Co21Ga2B6 (Fm-3m) / r2SCAN meta-GGA / volume per atom: 9.7 Å³/atom
CaGeN (P4/nmm) / r²SCAN+rVV10 / volume per atom: 15.7 Å³/atom
Ta5Mo11 (P4/mmm) / r2SCAN meta-GGA / volume per atom: 16.3 Å³/atom
Cr3GaN (P-4m2) / r2SCAN meta-GGA / volume per atom: 12.5 Å³/atom
Sc5Te2 (Cmcm) / r2SCAN meta-GGA / volume per atom: 23.1 Å³/atom
NaCaBe2(BO3)2F (Cc) / r2SCAN meta-GGA / volume per atom: 10.1 Å³/atom [experiment: volume = 10.10 Å³/atom (293 K, diffraction)]
Cs2TeS4 (C2/m) / r²SCAN+rVV10 / volume per atom: 32.1 Å³/atom
La16Al13 (P-62m) / r2SCAN meta-GGA / volume per atom: 28.3 Å³/atom [experiment: volume = 28.16 Å³/atom (diffraction)]
AgZn2InSe4 (I-42m) / r²SCAN+rVV10 / volume per atom: 24.9 Å³/atom
Rb3SbSe3 (P2_13) / r2SCAN meta-GGA / volume per atom: 38.3 Å³/atom [experiment: volume = 37.37 Å³/atom (diffraction)]
Ti2MoC2 (C2/m) / r2SCAN meta-GGA / volume per atom: 11.8 Å³/atom
Co4Zn3 (I4/mmm) / r2SCAN meta-GGA / volume per atom: 11.9 Å³/atom